Computed values

[r2SCAN] CdCuLaP₂ in P3m1, no. 156: bulk elastic modulus = 71 GPa
[r2SCAN] AuInZr in F-43m, no. 216: bulk elastic modulus = 119 GPa
[PBEsol] GeTeZr in P4/nmm, no. 129: bulk elastic modulus = 101 GPa
[r2SCAN] CuBS2 in I-42d: bulk elastic modulus = 123 GPa
[r²SCAN+U] lepidocrocite (iron oxyhydroxide) in Cmcm, no. 63: bulk elastic modulus = 168 GPa; vs measured: FeO2H (Pnma): bulk modulus 111 GPa (compression to 24.5 GPa at room temperature)
[r2SCAN] MgO₁₀V₄ in P-1, no. 2: bulk elastic modulus = 73 GPa
[r2SCAN] Y2O2(O2) in C2/m: bulk elastic modulus = 149 GPa
[r2SCAN] Co₂Ge₂U in C2/m, no. 12: bulk elastic modulus = 128 GPa
[r²SCAN+rVV10] Ni₂Te in P4/nmm, no. 129: bulk elastic modulus = 136 GPa
[r2SCAN] HfMn₆Si₆ in P6/mmm, no. 191: bulk elastic modulus = 177 GPa
[r²SCAN+rVV10] O₁₁Pb₉Ti in P4, no. 75: bulk elastic modulus = 34 GPa
[r²SCAN+rVV10] Sc₂Te in C2/m, no. 12: bulk elastic modulus = 69 GPa
[r2SCAN] Bi₃Pt in Im-3, no. 204: bulk elastic modulus = 73 GPa
[r2SCAN] CdGa₄SSb₄ in R3m, no. 160: bulk elastic modulus = 54 GPa
[r²SCAN+rVV10] O₁₇Sc₄Si₅Sr in P2₁/m, no. 11: bulk elastic modulus = 140 GPa
[r2SCAN] Al₃Ca₂Si in P6/mmm, no. 191: bulk elastic modulus = 50 GPa
[r2SCAN] Bi12SnO20 in I23: bulk elastic modulus = 60 GPa
[r²SCAN+rVV10] Au₈Br₈CrCs₈I₁₅ in P1, no. 1: bulk elastic modulus = 16 GPa
[r2SCAN] Er₂Sn₂O₇ (erbium stannate) in Fd-3m, no. 227: bulk elastic modulus = 193 GPa; vs measured: bulk modulus 193.5 GPa (powder, ultrasonic resonance)
[r²SCAN+rVV10] AcAgBi₂ in P4/nmm, no. 129: bulk elastic modulus = 58 GPa
[r²SCAN+rVV10] Sr2Ga in C2/m: bulk elastic modulus = 20 GPa
[r2SCAN] 1T-ZrTe2 in P-3m1: bulk elastic modulus = 20 GPa
[r2SCAN] Ti2TlC in P63/mmc: bulk elastic modulus = 135 GPa
[r2SCAN] Er₄SiTe₃ in Cmmm, no. 65: bulk elastic modulus = 68 GPa